Compound, Symmetry, System, measured, Functional, Remark, Result
In4ScAlAs4N2, P3m1, -, -, PBE+rVV10L, -, density of states N(E) averaged over approximately EF ± 0.4 eV 0.107 states/eV per atom
HfNb2C3, C2/m, -, -, PET-OMAD-S (machine-learned potential), -, volume per atom 11.4 Å³/atom
zinc blende AlAs, -, -, volume = 22.67 Å³/atom (diffraction), PET-OMat-S (machine-learned potential), -, volume per atom 23.6 Å³/atom
HgTe, F-43m, -, formation enthalpy = -7.6 kcal/mol (298 K), r²SCAN, -, E_form -0.20 eV per atom
ordered TiSi0.75Ge0.25, Fmmm, "neutral silicon vacancy (next to 2 Ge, 2 Si and 8 Ti), 32-atom cell", -, vdW-DF-cx, -, density of states N(E) averaged over approximately EF ± 0.4 eV 0.703 states/eV per atom
AsP3, R-3m, -, -, r2SCAN+D3(BJ), -, calculated density 3.960 g/cm3; mean nearest-neighbour (NN) spacing 2.302 angstrom; lattice parameter along the a axis 7.068 angstrom; length of lattice vector c 9.762 angstrom; average distance between As and its 3 nearest neighbours 2.443 angstrom; average distance between P and its 3 nearest neighbours 2.318 angstrom
In2AlPAs2, P3m1, "neutral arsenic vacancy (next to 1 Al and 3 In), 24-atom cell", -, mBJ, "doubtful: the moment doesn't fit the electron count, so bands are partly filled on this k-mesh", total spin magnetic moment of the cell 0.564 Bohr magnetons; largest local magnetic moment (spin contribution) 0.069 Bohr magnetons
brezinaite (Cr3S4), C2/m, "(001) surface plane, 5.4 Å film", -, GGA-PBE, -, net spin moment 0.68 μB/atom
TaNbO5, Pmn21, "(100) surface, 5.8 Å film", -, GGA-PBEsol, -, mean nearest-neighbour (NN) spacing 1.865 angstrom; film thickness (nucleus to nucleus) 5.147 angstrom; separation of the closest pair of atoms 1.806 angstrom
TiAu4, I4/m, -, -, GGA-PBE, -, computed band-gap energy 0.00 eV
wurtzite AlN, -, -, static permittivity = 8.5 (hexagonal), GGA-PBEsol, -, static dielectric constant ε0 8.6
YTaO4, P2/c, "(010) surface, 10.7 Å film", "YTaO4 (P2/c): optical gap = 5.1 eV (at an unstated temperature, from absorption and luminescence, on a powder)", DFT-LDA, -, computed band-gap energy 4.18 eV
BaSrCuO3, Imm2, "(010) surface plane, 8.0 Å film", -, DFT-LDA, -, mean nearest-neighbour (NN) spacing 2.083 angstrom; film thickness (nucleus to nucleus) 6.321 angstrom; separation of the closest pair of atoms 1.852 angstrom
NiSb2, Pnnm, -, -, GGA-PBE, -, density of states N(E) averaged over approximately EF ± 0.4 eV 0.451 states/eV per atom
ordered Mg0.5Zn0.5O, P3m1, "(11-20) surface plane, 9.9 Å film", "Mg0.5Zn0.5O (alloy, P63mc): band gap = 4.5 eV (film)", HSE06@PBE, -, computed minimum direct band gap 3.759 eV
In2PAs, I-42d, "(110) surface, 8.4 Å film", -, MACE-MPA-0 (machine-learned potential), -, surface energy σ 0.51 J/m2
Ga2AlP3, P3m1, "(11-20) surface plane, 5.8 Å film", -, DFT-LDA, -, electron affinity 5.18 eV
CuGaSeTe, Cc, "(010) surface, 12.5 Å film", -, GGA-PBE, -, mean nearest-neighbour (NN) spacing 2.463 angstrom; film thickness (nucleus to nucleus) 10.97 angstrom; separation of the closest pair of atoms 2.355 angstrom
Mo2SSe3, P2/m, "sheet, 1 layer", -, vdW-DF-cx, doubtful, ionization potential (IP) 5.40 eV
Nb3Ag, P2/m, "neutral niobium vacancy (site 1 of 2), 32-atom cell, Nb-rich", -, GGA-PBEsol, -, formation energy 2.30 eV
alpha-HAlO2, -, "(010) surface plane, 7.1 Å film", "HAlO2 (boehmite, Cmcm): mean surface energy = 0.5 J/m²", revPBE, doubtful: it includes the strain energy of another functional's geometry, surface energy σ 1.41 J/m2
Al7InSb7As, Cm, -, -, PET-OMAD-S (machine-learned potential), -, volume per atom 28.9 Å³/atom
ordered Ge0.1Si0.9, Cm, "phosphorus incorporated on the silicon sublattice (site 8 of 9), 1 in 27", -, r²SCAN, -, lattice parameter along the a axis 12.77 angstrom; b lattice parameter 3.864 angstrom; length of lattice vector c 9.415 angstrom; average distance from the impurity site to the 4 nearest atoms 2.341 angstrom; atomic volume change ΔΩ/Ω0 -0.846 %
NiAs-type PtBi, P63/mmc, -, -, GGA-PBEsol, -, E_form -0.26 eV per atom